DFT (LDA) run on WRh2Co, (100) film, about 8 Å thick ({0001} on the underlying hexagonal axes), with Cu for the outermost Co finished: work function = 5.23 eV
DFT-r2SCAN run on CuRe2Co3Si3 (Amm2) finished: energy of formation = -0.16 eV/atom
DFT-PBEsol run on (101)-oriented MgCu2Zn4 surface (I4/mmm), 7.7 Å thick layer finished: density of states within about 0.2 eV of the Fermi level = 0.370 states/eV per atom
DFT-HSE06 run on NbRu2NiAl2 (Amm2), (010) surface, 4.2 Å film finished: work function = 4.55 eV
M08-HX run on Pb6S2SeTe3 (C2/m) finished: calculated widest gap near the Fermi level = 3.655 eV, calculated gap between filled and empty levels = 3.655 eV
DFT-r2SCAN run on (010)-oriented Nb2NiAs surface (P2_1/m), 7.2 Å thick layer finished: density of states within about 0.2 eV of the Fermi level = 0.838 states/eV per atom
MACE-MPA-0 (machine-learned potential) run on SrScAgSeTe2 (Cmcm), Ag_Se⁰, supercell size: 36 atoms, reference: pure elements finished: defect formation energy = 2.82 eV
MACE-MPA-0 (machine-learned potential) run on Sc4Si3Ge (Cm) finished: volume = 18.3 Å³/atom
PET-OMat-S (machine-learned potential) run on MgTaRuCo (F-43m), Ni_Co, on 1 of 8 sublattice sites finished: substitution energy = 0.03 eV
HSE06+D3(BJ) run on Nb2MoReS8 (Imm2), Bi_S (site 3 of 4), on 1 of 16 sublattice sites (remark: doubtful: the average over energy may be far from the value at the Fermi level itself, and can even change the other way) finished: density of states within about 0.4 eV of the Fermi level = 0.222 states/eV per atom
DFT-PBEsol run on TaPt (Pmma) finished: lowest optical phonon at the zone centre (negative if imaginary) = 49.85 cm⁻¹
PET-MAD-S 1.6 (machine-learned potential) run on NbW2Mo3 (Cmmm), (010) surface, 14.2 Å film finished: surface energy = 3.82 J/m2
DFT-r2SCAN run on NbPd2Al3 (P4/mmm), vanadium replacing Nb, on 1 of 4 sublattice sites finished: lattice constant a = 2.925 Å, lattice constant c = 10.40 Å, mean distance from the doped site to its 12 nearest neighbours = 2.848 Å, change in volume per atom = -1.194 %
HSE12 run on (11-20)-oriented EuAl2Ge2 surface (P-3m1), 8.4 Å thick layer finished: largest spin moment on one atom = 6.967 μB
DFT-HSE06 run on Ba2LaTi2O7 (I4/mmm), H_i⁰, supercell size: 24 atoms, reference: pure elements (remark: doubtful: it includes the strain energy of another functional's geometry) finished: defect formation energy = -0.53 eV
TASK run on WRu3Al2 (P4/mmm) finished: calculated band gap = 0.00 eV
DFT (LDA) run on MnRu5Al4 (P4/mmm) finished: net moment = 0.22 μB/atom
r2SCAN+rVV10 run on TiNiAl2 (Cmcm) finished: density of states within about 0.2 eV of the Fermi level = 0.513 states/eV per atom
BEEF-vdW run on Zr6PdBi2 (P31m), V_Zr⁰ (14-fold site), supercell size: 27 atoms finished: density of states within about 0.4 eV of the Fermi level = 0.920 states/eV per atom
MACE-MPA-0+D3(BJ) (machine-learned potential) run on ZrAuGa (Pnma), Zn_Ga, on 1 of 8 sublattice sites (remark: doubtful: the cells may differ in a second way, such as a distortion that only some of them made, so their differences needn't come from the stated change) finished: substitution energy = 0.21 eV
WC run on beta-MnO2 finished: density of states within about 0.4 eV of the Fermi level = 0.265 states/eV per atom, largest spin moment on one atom = 2.465 μB; vs experiment: ordered moment = 2.34 μB (for Mn)
PBEsol+U run on Cs2NaUCl6 (Fm-3m), Se_Cl, 16.7% Se doping finished: net spin moment of the cell = 2 μB, largest spin moment on one atom = 2.108 μB
HISS+SOC run on (100)-oriented RbMgAgTe2 surface (I-4m2), 13.4 Å thick layer (remark: doubtful: it includes the strain energy of another functional's geometry) finished: surface energy = 0.30 J/m2
HISS run on (101)-oriented CuGa2Te4 surface (I-42m), 5.2 Å thick layer finished: density of states within about 0.2 eV of the Fermi level = 0.903 states/eV per atom